| compound | space group | case | method | remark | result | expt. |
|---|---|---|---|---|---|---|
| Mo₂S₃Te | - | 2D form | PBE | - | average electron effective mass 0.59 m_e | - |
| cubic Cs₂IBr | Fm-3m, no. 225 | (001) in-plane biaxial strain of +0.8% | PBEsol | without LO-TO splitting | highest-frequency Γ mode without LO–TO splitting 69 cm⁻¹ | - |
| trigonal Sn₄CuAu₃ | P-3m1, no. 164 | - | PBE | without LO-TO splitting | highest-frequency Γ mode without LO–TO splitting 197 cm⁻¹ | - |
| trigonal Cu₅Mo₂Ti₃ | P3m1, no. 156 | - | r2SCAN | - | electronic density of states near the Fermi level (within about 0.2 eV) 0.927 states/eV per atom | - |
| rhombohedral TiSrO₃ | R3m, no. 160 | - | PET-OMAD-S (machine-learned potential) | - | volume per atom 12 Å³ per atom | TiSrO3 (Pm-3m): volume 11.91 Å³/atom (diffraction) |
| GeBiSbTe4 | - | sheet | PBEsol | - | a 4.230 Å; mean nearest-neighbour (NN) spacing 2.971 Å; thickness t measured between outermost atomic centres 11.04 Å | - |
| In4Al2N3As3 | P3m1 | - | PBEsol | - | electronic density of states near the Fermi level (within about 0.4 eV) 0.118 states/eV per atom | - |
| monoclinic B₈N₇P | Cm, no. 8 | +0.8% uniaxial strain parallel to [100] | GFN1-xTB (tight binding) | - | calculated minimum direct band gap 4.189 eV | - |
| hexagonal CdSiN₂ | P-6m2, no. 187 | - | LDA | - | enthalpy of formation 0.8 eV/atom | - |
| tetragonal In₂PAs | P-4m2, no. 115 | (001) in-plane biaxial strain of +1.5% | PBEsol | without LO-TO splitting | highest-frequency Γ mode without LO–TO splitting 293 cm⁻¹ | - |
| Fe4SnGe7 | Amm2 | - | PBEsol | - | a 4.930 Å; cell parameter along the b axis 8.398 Å; cell parameter along the c axis 8.318 Å; volumetric mass density 8.202 g/cm³; mean nearest-neighbour (NN) spacing 2.501 Å; minimum first-shell distance around Sn 2.616 Å | - |
| hexagonal close-packed Zr | - | -1% uniaxial strain parallel to [11-20] | AM05 | - | electronic density of states near the Fermi level (within about 0.2 eV) 1.047 states/eV per atom; avg. Fermi velocity vF 3.245 10⁵ m/s | - |